r2SCAN+D4 predicts that orthorhombic PdS2 has a lattice constant a of 5.477 Å, a lattice constant b of 5.560 Å and a lattice constant c of 7.629 Å. In the lab, PdS2 (Pbca) shows a = 5.46, b = 5.541, c = 7.531 Å (powder, on the paper's own axes).

AM05 gives CdSc2S4 (space group Fd-3m) a lattice constant a of 10.693 Å. In the lab, it shows a = 10.733 Å (spinel).

PBE+D3 predicts that B3 MgS has a lattice constant a of 5.627 Å. When MgS (F-43m) is measured, a = 5.62 Å (zincblende).

r2SCAN+D4 predicts that tetragonal Ag2Y (space group I4/mmm) has a lattice constant a of 3.698 Å and a lattice constant c of 9.199 Å. As measured, Ag2Y (I4/mmm) has a = 3.701, c = 9.201 Å (MoSi2 type).

HSE06+D3 gives orthorhombic BrCdHgS (space group Cmmm) a lattice constant a of 9.515 Å, a lattice constant b of 16.102 Å and a lattice constant c of 5.463 Å.

r2SCAN+rVV10 predicts that CuNb3O8 (space group P21/c) has a lattice constant a of 7.485 Å, a lattice constant b of 5.038 Å, a lattice constant c of 15.245 Å and a cell angle β of 107.43 degrees. When CuNb3O8 (P21/c) is measured, a = 7.536 Å (powder X-ray diffraction, on the paper's own axes).

revPBE+D3 predicts that triclinic Al3LiN4Sr (space group P-1) has a lattice constant a of 5.799 Å, a lattice constant b of 7.425 Å, a lattice constant c of 9.867 Å, a cell angle α of 83.43 degrees, a cell angle β of 76.76 degrees and a cell angle γ of 79.53 degrees.

BLYP gives β-HPd a lattice constant a of 4.216 Å. When it is measured, a = 4.11 Å (β, NaCl type, extrapolated to stoichiometric HPd).

r2SCANh predicts that tetragonal Ge3Ru2 (space group P-4c2) has a lattice constant a of 5.713 Å and a lattice constant c of 9.238 Å. Experimentally, it has a = 5.67, c = 9.184 Å (diffraction).

DFT (PBE) gives D019 Al3La a lattice constant a of 6.689 Å and a lattice constant c of 4.623 Å. Measurements on Al3La (P63/mmc) find a = 6.667, c = 4.616 Å (Ni3Sn type, X-ray powder diffraction).

r2SCAN+D3 predicts that higher manganese silicide Mn15Si26 has a lattice constant a of 5.423 Å and a lattice constant c of 63.987 Å. When Mn15Si26 (I-42d) is measured, a = 5.525 Å (298 K).

revPBE predicts that cubic CoSe2 (space group Pa-3) has a lattice constant a of 5.897 Å. Experiment gives it a = 5.85 Å (C2 (pyrite type)).